Calculated properties

| Compound | Space group | System | Functional | Remark | Result | experimental value |
|---|---|---|---|---|---|---|
| AgIn2LaBi2 intermetallic | P-3m1 | - | MACE-MPA-0 (machine-learned potential) | - | elastic constant C11 53.15 GPa; elastic constant C12 53.71 GPa; elastic constant C13 41.84 GPa; elastic constant C33 59.36 GPa; elastic constant C44 12.55 GPa | - |
| Ba2IrO6 | Fm-3m | - | MS-PBEl | - | formation energy -1.52 eV per atom | - |
| delafossite CuInO2 | R-3m | - | r²SCAN | without LO-TO splitting | highest zone-center phonon 669 cm⁻¹ | highest zone-centre phonon = 678 cm⁻¹ (3-layer polytype, powder, Raman) |
| VMo2Si2C5 | P3m1 | - | SevenNet-l3i5 (machine-learned potential) | without LO-TO splitting | highest zone-center phonon 889 cm⁻¹ | - |
| InAlSe3 | Cmc21 | +3% biaxial strain in the (010) plane | DD-RSH-CAM | - | calculated band gap 1.99 eV | - |
| MgHf2N (magnesium hafnium nitride) | C2/m | - | r²SCAN | - | mean distance from the Hf site to its 3 nearest neighbours 2.230 Å | - |
| Y2CuAl intermetallic | P4/mmm | - | MS1 | - | volume 22.3 Å³ per atom | - |
| NaLi3O4 (sodium lithium oxide) | P-1 | P-1 configuration, 56% heteroatomic pairs | SevenNet-0+D3(BJ) (machine-learned potential) | doubtful: a label or description may not fit the structure that was computed | formation energy -1.39 eV per atom | - |
| Pt4Ag2InGa | P4/mmm | +1% biaxial strain in the (001) plane | r²SCAN | - | lattice constant a 2.974 Å; lattice constant c 29.39 Å; density 15.08 g/cm³; mean distance to the nearest neighbour 2.748 Å; shortest distance from Ag to its first shell of neighbours 2.871 Å; longest distance from Ag to its first shell of neighbours 2.974 Å | - |
| C7F5N | Pc | - | LDA | doubtful: it includes the strain energy of another functional's geometry | formation energy -0.52 eV per atom | - |
| Zr3Pd5 | P4/mmm | +2.25% uniaxial strain along [110] | r²SCAN | - | lattice constant a 3.496 Å; lattice constant c 11.64 Å; density 9.406 g/cm³; mean distance to the nearest neighbour 2.780 Å; shortest distance from Pd to its first shell of neighbours 2.744 Å; longest distance from Pd to its first shell of neighbours 2.989 Å | - |
| nickel thiogallate | C2/m | (001) in-plane biaxial strain of -4.5% | r2SCAN+D3(BJ) | - | largest spin moment on one atom 1.283 μB | - |